| crystal | symmetry | system | experiment | method | remark | result |
|---|---|---|---|---|---|---|
| Hf₂PtSe₆ | R3̄, No. 148 | - | - | r²SCAN+D3(BJ)+SOC | - | hole effective mass mh* harmonically averaged over directions 0.335 m_0 |
| ZrSnS₃Se | P3m1, No. 156 | - | - | SCAN+rVV10 | - | ΔEf -1.13 eV/atom |
| Sc₃RuAg₂ | P4/mmm, No. 123 | lattice parameters set to Sc₃RuPt₂ values | - | r2SCAN | - | mean NN distance 2.791 angstrom; mean Ag-site bond distance (CN = 14) 3.023 angstrom |
| ordered RbAl₀.₂₅Ga₀.₇₅Si₀.₅Ge₀.₅ | Imm2, No. 44 | - | - | r2SCAN | - | theoretical Eg^dir 0.311 eV |
| Ti₂Se₃ | R3̄c, No. 167 | - | - | GFN1-xTB (tight binding) | - | density of states within about 0.2 eV of the Fermi energy 4.004 states/eV per atom |
| antifluorite potassium sulfide | - | uniaxial [111] strain of +1% | - | PBEsol | without LO-TO splitting | top zone-centre optical mode 167 cm⁻¹ |
| wurtzite beryllium oxide | - | +2% (101̄0) biaxial strain, out-of-plane dimension fixed | unstrained BeO (P63mc): static permittivity = 6.7 (ceramic) | PBEsol | - | εs 7.5 |
| hexagonal sodium phosphide | - | - | bulk modulus = 26.5 GPa (hexagonal Na3As-type, powder, 300 K, XRD pressure-volume data) | PBEsol | - | bulk modulus K 27 GPa |
| CaYIr2Ga | Imm2 | +1.5% shear strain between [001] and [100] | - | HISS | - | density of states within about 0.2 eV of the Fermi energy 0.390 states/eV per atom; E(ε) − E(0) 0.658 meV/atom; shear stress 0.703 GPa |
| MgAgZn4Al6 | C2/m | - | - | vdW-DF2 | - | ΔEf 0.03 eV/atom |
| K₂GeBr₄ | C2/m, No. 12 | lattice parameters set to K₂SnBr₄ values | - | HSE06 | - | minimum optical phonon frequency ω_min at the Γ point (imaginary modes negative) -85.17 cm⁻¹ |
| MgNa₂SnTe₄ | I4̄, No. 82 | - | - | r2SCAN | doubtful: it relaxed to a cell whose proportions differ from the given one's by over 8% | hole effective mass mh* harmonically averaged over directions 0.535 m_0 |
| Hf₂Nb₂N₃ | I4/mmm, No. 139 | - | - | optB86b-vdW | doubtful: it includes the strain energy of another functional's geometry | ΔEf -1.50 eV/atom |
| Ti5C2N3 | P-6m2 | - | - | PET-OMat-S (machine-learned potential) | - | bulk modulus K 234 GPa |
| RbLiTeI₆ | P312, No. 149 | - | - | r²SCAN+D3(BJ) | - | ΔEf -0.99 eV/atom |
| HfRuCuSi₂ | I4̄m2, No. 119 | - | - | r2SCAN | - | V/N 14.5 Å^3/atom |
| KNaGe2H6 | Pm | - | - | r²SCAN+D3(BJ) | - | mean high-frequency relative permittivity 3.666; isotropically averaged refractive index n(λ → ∞) 1.915 |
| ordered Ga₀.₆Al₀.₄N | I4̄m2, No. 119 | 2 GPa | Ga0.6Al0.4N (alloy, wurtzite, P63mc): band gap = 4.22 eV (film, 295 K, optical transmission) | r²SCANh | - | theoretical energy gap 3.75 eV |
| CsLiS | R-3m | - | - | PET-OMAD-S (machine-learned potential) | - | elastic stiffness c44 25.54 GPa; νH 0.160; aggregate compressional wave velocity VP 3.423 km/s; shear sound speed (polycrystalline) 2.179 km/s; Debye temperature ΘD from the average sound velocity 226.5 K |
| Ru2N | Pnnm | on the lattice of Ru2C | - | PET-MAD-S 1.6 (machine-learned potential) | - | ω_max(Γ) of the simulation cell 614.0 cm⁻¹ |
| SrLi₆F₈ | R3̄, No. 148 | - | - | PBEsol | - | minimum optical phonon frequency ω_min at the Γ point (imaginary modes negative) 129.6 cm⁻¹; mean high-frequency relative permittivity 2.088; isotropically averaged refractive index n(λ → ∞) 1.445; Δn (ne − no) -0.002 |
| ordered Ga₂.₅Al₀.₅N₂Sb | Pmm2, No. 25 | - | - | PBEsol | - | V/N 15.4 Å^3/atom |
| beta-strontium cyanamide | - | - | - | PET-OMAD-S (machine-learned potential) | - | Hill-averaged shear modulus GH 14.19 GPa; E_VRH 39.45 GPa; elastic stiffness c11 83.81 GPa; elastic stiffness c12 34.12 GPa; elastic stiffness c13 46.65 GPa; elastic stiffness c33 139.9 GPa |
| NiPtPd₈Bi₂ | C2/m, No. 12 | - | - | r2SCAN | - | average distance from Pt to its 12 nearest neighbors 2.853 angstrom; average distance from Ni to its 12 nearest neighbors 2.803 angstrom |